| Compound | Symmetry | Theory | Long-wavelength refractive index | High-frequency dielectric constant | 589 nm refractive index | Birefringence Δn at long wavelengths | Double refraction for 589 nm light | Direct absorption onset at α = 1 μm⁻¹ [eV] | observed |
|---|---|---|---|---|---|---|---|---|---|
| Bi2O2Se (bismuth oxyselenide) | I4/mmm | r²SCAN shifted to the HSE06 gap+SOC | 3.41 | 11.6 | 4.29 | 0.419 | 0.775 | 1.65 | electronic permittivity = 13.3 (single crystal, in the basal plane, infrared reflectivity fit) |